{"formula": "1T-TaS₂", "case": "two-dimensional structure, 3-layer", "xc": "DFT (PBE)", "electron work function [eV]": 5.10, "experiment": "TaS2 (P-3m1): work function 5.2 eV"}
{"formula": "rock salt ScN", "sg": "Fm3̄m, #225", "case": "(001) facet, d_slab = 8.9 Å", "xc": "DFT (PBEsol)", "electron work function [eV]": 3.56}
{"formula": "PtSeTe", "sg": "P3m1", "case": "(11-20) surface, 5.9 Å film", "xc": "DFT (PBEsol)", "electron work function [eV]": 5.13}
{"formula": "LaPt₂GeSi", "sg": "Pmm2, #25", "case": "(010) facet, d_slab = 6.5 Å", "xc": "r2SCAN meta-GGA", "electron work function [eV]": 4.03}
{"formula": "Au2Cu", "sg": "P-3m1", "case": "(0001) surface, 13.4 Å film", "xc": "r2SCAN meta-GGA", "electron work function [eV]": 4.80}
{"formula": "MgCdZn2O4", "sg": "Amm2", "case": "(010) surface, 4.0 Å film", "xc": "PW91", "electron work function [eV]": 5.65}
{"formula": "PdNiSi₂", "sg": "P2₁/m, #11", "case": "(001) facet, d_slab = 11.7 Å", "xc": "DFT (PBE)", "electron work function [eV]": 4.63}
{"formula": "PdAuSn8", "sg": "C222", "case": "(010) surface, 11.6 Å film", "xc": "DFT (PBEsol)", "electron work function [eV]": 4.10}
{"formula": "HfNi₂Si₂", "sg": "I4/mmm, #139", "case": "(100) facet, d_slab = 5.6 Å", "xc": "DFT (PBE)", "electron work function [eV]": 4.61}
{"formula": "HfTiN2", "sg": "C2/m", "case": "(010) surface, 9.3 Å film", "xc": "DFT-LDA", "electron work function [eV]": 3.00}
{"formula": "Hf₂P₃I₃", "sg": "Pm, #6", "case": "two-dimensional structure, 1L", "xc": "DFT (PBE)", "remark": "doubtful", "electron work function [eV]": 4.18}
{"formula": "Ni", "sg": "Fm3̄m, #225", "case": "(001) facet, d_slab = 10.6 Å", "xc": "DFT (PBEsol)", "electron work function [eV]": 5.01, "experiment": "work function 5.22 eV ((001) face)"}
{"formula": "Cd2SSe", "sg": "P4/mmm", "case": "(110) surface, 8.3 Å film", "xc": "DFT (PBEsol)", "electron work function [eV]": 5.08}
{"formula": "InPb", "sg": "R-3m", "case": "(11-20) surface, 14.0 Å film", "xc": "RPBE", "electron work function [eV]": 3.35}
{"formula": "TaNbP4", "sg": "Cm", "case": "(010) surface, 4.9 Å film", "xc": "revTPSS", "electron work function [eV]": 4.32}
{"formula": "Co₂Pd", "sg": "I4/mmm, #139", "case": "(110) facet, d_slab = 5.5 Å", "xc": "DFT (PBEsol)", "electron work function [eV]": 4.92}